DFT results

compound & space group & system & theory & remark & top optical phonon [cm⁻¹] & experiment \\
\hline
monoclinic silver(I) carbonate & - & - & CAM-B3LYP & doubtful: it relaxed to a cell whose proportions differ from the given one's by over 8%; without LO-TO splitting & 1564 & - \\
RhCr & P4/mmm & - & HSE12 & without LO-TO splitting & 225 & - \\
Al$_2$Pd$_2$MgBa & P-3m1 & - & PET-MAD-S 1.6 (machine-learned potential) & without LO-TO splitting & 305 & - \\
Sc3InGaN5 & R3m & - & PET-OMAD-S (machine-learned potential) & without LO-TO splitting & 655 & - \\
lanthanum orthoantimonate & I4$_1$/a & - & DFT (PBEsol) & without LO-TO splitting & 709 & - \\
RhMnCaP$_2$ & I-4m2 & - & DFT (PBEsol) & without LO-TO splitting & 396 & - \\
Cu$_3$La$_4$Ge & Pmm2 & +0.8% biaxial strain in the (001) plane & PET-MAD-S 1.6 (machine-learned potential) & without LO-TO splitting & 169 & - \\
Ba2ZnWO6 & Fm-3m & - & DFT (PBEsol) & without LO-TO splitting & 808 & highest zone-centre phonon 822 cm⁻¹ (powder, Raman) \\
V$_2$Ta & Cmcm & - & DFT (PBEsol) & without LO-TO splitting & 255 & - \\
ε-indium monoselenide & - & +0.8% uniaxial strain along [0001] & HSE06+D3 & without LO-TO splitting & 230 & unstrained InSe (P-6m2): highest zone-centre phonon 226 cm⁻¹ (Raman scattering) \\
Zr$_2$Cu & C2/m & at 7.5 GPa & r2SCAN meta-GGA & without LO-TO splitting & 260 & - \\
Cu$_2$P & Fm-3m & - & HSE06 hybrid DFT & without LO-TO splitting & 275 & - \\
cubic calcium metasilicate perovskite & Pm-3m & +3% biaxial strain in the (110) plane & HSE06 hybrid DFT & without LO-TO splitting & 718 & - \\
PtBa$_2$O$_4$ & Cmmm & - & DFT (PBEsol) & without LO-TO splitting & 519 & - \\
silver tantalate & C2/m & -1.6% biaxial strain in the (010) plane & r2SCAN meta-GGA & without LO-TO splitting & 938 & - \\
OsLuSi$_3$ & I4mm & - & HSE06 hybrid DFT & without LO-TO splitting & 448 & - \\
CaIrSn & P4/nmm & at 1.5 GPa & r2SCAN meta-GGA & without LO-TO splitting & 215 & - \\
ScAt$_3$ & Cmcm & - & rVV10 & without LO-TO splitting & 208 & - \\
ordered Ba$_{0.8}$Ca$_{0.2}$S & I4/mmm & - & PET-OMat-S+D3(BJ) (machine-learned potential) & without LO-TO splitting & 292 & - \\
HgAg$_3$Ti$_4$ & I4/mmm & - & HSE06 hybrid DFT & without LO-TO splitting & 257 & - \\
InPt$_2$F$_8$ & C2/m & - & r²SCAN+rVV10 & without LO-TO splitting & 627 & - \\
InCo$_2$Mn & Fm-3m & - & HSEsol & doubtful; without LO-TO splitting & 233 & - \\
TiLaAs$_2$ & R-3m & - & HSE06 hybrid DFT & without LO-TO splitting & 264 & - \\
stannite-type HgCu$_2$GeS$_4$ & - & -1.5% uniaxial strain along [110] & DFT (PBEsol) & without LO-TO splitting & 371 & - \\